DFT results

We ran PET-OMAD-S (machine-learned potential) on InGaAsP (R3m) and found that its K0 is 63 GPa.
We ran PET-OMAD-S (machine-learned potential) on ordered GeS0.125Te0.875 (Pmmm) and found that its K0 is 59 GPa.
When Nb3Al3C5 (P6_3/mmc) is calculated with PET-MAD-S 1.6 (machine-learned potential), the K0 is 208 GPa.
When AuCdGe8 (Cmmm) is calculated with PET-OMat-S (machine-learned potential), the K0 is 57 GPa.
When FeIr6Pt (P4/mmm) is calculated with MACE-MPA-0 (machine-learned potential), the K0 is 343 GPa.
We ran PBEsol on ordered Hf0.5Zr0.5O2 (Cmmm) and found that its K0 is 220 GPa.
We ran PET-OMat-S (machine-learned potential) on ScRuAl2O6 (R3) and found that its K0 is 194 GPa.
When TiSiC2 (R3m) is calculated with r²SCAN, the K0 is 191 GPa.
We ran PBE+SOC on half-Heusler TiNiSi and found that its K0 is 157 GPa.
We ran PET-OMAD-S (machine-learned potential) on CdMg4S5 (R3m) and found that its K0 is 57 GPa.
Measurements on TaN (P-6m2) find a bulk modulus of 369 GPa (powder, synchrotron XRD in a diamond anvil cell to 41 GPa). We ran PET-OMat-S (machine-learned potential) on θ-tantalum nitride and found that its K0 is 341 GPa.
When NbPt3 (Pm-3m) is calculated with LDA, the K0 is 295 GPa.
When Zr3Ge3N8 (R3) is calculated with PET-MAD-S 1.6 (machine-learned potential), the K0 is 123 GPa.
When RuCo3NiSi10 (Cm) is calculated with PET-OMat-S (machine-learned potential), the K0 is 157 GPa.
We ran MACE-MPA-0 (machine-learned potential) on Cd3HgZnSe5 (Cm) and found that its K0 is 42 GPa.
We ran MACE-MPA-0 (machine-learned potential) on Mn2GaAl2Ge (P4mm) and found that its K0 is 95 GPa.
When C15 Au2Pb is calculated with PBE, the K0 is 87 GPa.
When Ag2GaAlO4 (P-3m1) is calculated with PBEsol, the K0 is 163 GPa.
We ran PBE+D3(BJ) on Al4TeSe2S (P3m1) and found that its K0 is 30 GPa.
In the lab, unstrained LaSe (Fm-3m) shows a bulk modulus of 74 GPa. We ran LDA on lanthanum monoselenide (Fm-3m) (in the LaS lattice) and found that its K0 is 130 GPa.
We ran MACE-MPA-0 (machine-learned potential) on Fe6CoPtNi2 (P4mm) and found that its K0 is 184 GPa.
We ran PET-OMat-S (machine-learned potential) on CeYCo6B4 (P6/mmm) and found that its K0 is 200 GPa.
We ran PBE+U on cubic cesium manganese fluoride and found that its K0 is 66 GPa.
Experiment gives KI (Pm-3m) a bulk modulus of 10.1 GPa (CsCl structure, high-pressure phase, equation-of-state fit extrapolated to zero pressure, high-pressure X-ray diffraction). We ran PBE on KI (Pm-3m) and found that its K0 is 13 GPa.